First-principles data

ordered Ca$_{2}$Sb$_{0.5}$As$_{0.5}$ in P4/mmm, tetragonal was studied in HSE12, where its calculated band gap equals 0.0 eV. delafossite silver indium oxide (biaxially strained by +1.6% in the (11$\bar{2}$0) plane, cell otherwise fixed) was studied in HSE06, where its calculated band gap equals 1.5 eV. Measurements on unstrained AgInO2 (3-layer polytype, R-3m) find a band gap of 2.05 eV (powder, diffuse reflectance). Within HSE06, Rb2AuBi in Cmcm is found to have a calculated band gap of 1.3 eV. Within LDA, Sc2BiSb5S12 in P1 is found to have a calculated band gap of 1.4 eV. Within HSE06, CaCd$_{7}$O$_{8}$ in P3m1, trigonal is found to have a calculated band gap of 1.6 eV. F$_{6}$RaSn in R$\bar{3}$, rhombohedral (under 3 GPa) was studied in SOGGA11-X, where its calculated band gap equals 10.0 eV. Within PBEsol, CO$_{3}$Rb in R$\bar{3}$c, rhombohedral (biaxially strained by -3.6% in the (11$\bar{2}$0) plane, cell otherwise fixed) is found to have a calculated band gap of 0.0 eV. GaInS$_{2}$Se in Cm, monoclinic (biaxially strained by +2.25% in the (001) plane, cell otherwise fixed) was studied in r2SCAN, where its calculated band gap equals 0.8 eV. Within LDA, AsCu$_{2}$ in Fm$\bar{3}$m, cubic is found to have a calculated band gap of 0.0 eV. Within HSE06, Cu$_{2}$GeO$_{4}$ in Fddd, orthorhombic is found to have a calculated band gap of 3.2 eV. Within HSE06, GaAl4P2As3 in R3m is found to have a calculated band gap of 1.9 eV. Within HSE06, I$_{6}$MgRbSb in P312, trigonal (under 2 GPa) is found to have a calculated band gap of 2.9 eV. Within HSE06, beta-cristobalite silica in I$\bar{4}$2d, tetragonal is found to have a calculated band gap of 7.7 eV. In experiments on SiO2 (amorphous), the band gap is 8.9 eV (approximate). cinnabar (mercury sulfide) in P3$_{2}$21, trigonal was studied in B3LYP, where its calculated band gap equals 2.5 eV. Experimentally, HgS (P3221) has a band gap of 2.1 eV (cinnabar (alpha), direct). Within LDA+U+SOC, magnesium telluride in P4$_{2}$/mnm, tetragonal is found to have a calculated band gap of 2.1 eV. As measured, MgTe (zincblende, F-43m) has a band gap of 3.4 eV (direct, low temperature). Within HSE06+D3(BJ), S$_{3}$SiTl in P$\bar{3}$1m, trigonal (biaxially strained by +1.5% in the (0001) plane, cell otherwise fixed) is found to have a calculated band gap of 0.9 eV.